{"formula": "Ga2AlN3", "sg": "#156", "experiment": "Ga2AlN3 (alloy, P63mc): band gap = 4.09 eV (film, photoluminescence peak)", "xc": "DFT-PBE", "calculated energy gap [eV]": 2.35}
{"formula": "BAlAsSb", "sg": "#160", "xc": "DFT-PBE", "single-crystal elastic constant C13 [GPa]": 30.17, "single-crystal elastic constant C33 [GPa]": 178.0, "single-crystal elastic constant C44 [GPa]": 44.51}
{"formula": "Rb3NbO8", "sg": "#121", "xc": "revTPSS", "E_form [eV atom⁻¹]": -1.35}
{"formula": "Cu2In2S3Se", "sg": "#5", "xc": "DFT-PBEsol", "length of lattice vector a [Å]": 12.49, "unit cell dimension b [Å]": 5.553, "c-axis length [Å]": 5.550, "D_calc [g/cm^3]": 5.120, "average nearest-neighbor distance [Å]": 2.347, "angle between the a and c axes of the conventional cell [deg]": 116.3}
{"formula": "Ga3AlN4", "sg": "#38", "xc": "DFT-PBEsol", "length of lattice vector a [Å]": 3.160, "unit cell dimension b [Å]": 6.319, "c-axis length [Å]": 8.927, "D_calc [g/cm^3]": 5.444, "average nearest-neighbor distance [Å]": 1.918, "shortest Al nearest-neighbour distance [Å]": 1.898}
{"formula": "Nb2W3C2N3", "sg": "#6", "xc": "DFT-PBEsol", "electronic density of states near the Fermi level (within about 0.2 eV) [states/eV per atom]": 0.179}
{"formula": "HgZnSTe", "sg": "#25", "xc": "DFT-PBE", "longest Te–neighbour distance in the first coordination sphere [Å]": 2.825}
{"formula": "GaSc3N4", "sg": "#215", "xc": "r²SCAN0", "calculated lowest direct band-gap energy E_dir [eV]": 4.370}
{"formula": "Cd3Ga2SnO8", "sg": "#8", "case": "(100)-plane biaxial strain: +1%", "xc": "DFT-PBE", "calculated energy gap [eV]": 0.43}
{"formula": "GaAlB2N4", "sg": "P3m1", "case": "+0.75% biaxial strain in the (0001) plane", "xc": "DFT-PBEsol", "electron band mass [m_0]": 0.68}
{"formula": "Cd4MnSe5", "sg": "#160", "case": "under an applied pressure of 1 GPa", "xc": "DFT-PBEsol", "length of lattice vector a [Å]": 4.251, "c-axis length [Å]": 51.75, "D_calc [g/cm^3]": 5.534, "average nearest-neighbor distance [Å]": 2.581, "shortest Mn nearest-neighbour distance [Å]": 2.479, "longest Mn–neighbour distance in the first coordination sphere [Å]": 2.537}
{"formula": "InS", "case": "sheet", "xc": "DFT-PBE", "softest optical mode frequency at q = 0 (negative if unstable) [cm^-1]": 43.66}
{"formula": "AlSc2Ga3N6", "sg": "#156", "case": "-1% [0001] uniaxial strain", "xc": "MACE-MPA-0 (machine-learned potential)", "strain energy [meV atom⁻¹]": 1.270, "σ (uniaxial, tension positive) [GPa]": -3.997}
{"formula": "ZrSi4C5", "sg": "R3m", "xc": "DFT-PBEsol", "remark": "doubtful: it includes the strain energy of another functional's geometry", "E_form [eV atom⁻¹]": -0.09}
{"formula": "YScTi2O7", "sg": "C2", "case": "+2% uniaxial strain along [100]", "xc": "DFT-PBEsol", "longest Sc–neighbour distance in the first coordination sphere [Å]": 2.188, "average strain perpendicular to the loading direction [%]": -0.922}
{"formula": "Sn2SSe3", "sg": "#6", "case": "+1.6% [001] uniaxial strain", "xc": "PBE+D3(BJ)", "length of lattice vector a [Å]": 5.909, "unit cell dimension b [Å]": 3.782, "c-axis length [Å]": 6.667, "D_calc [g/cm^3]": 5.644, "average nearest-neighbor distance [Å]": 2.669, "shortest S nearest-neighbour distance [Å]": 2.616}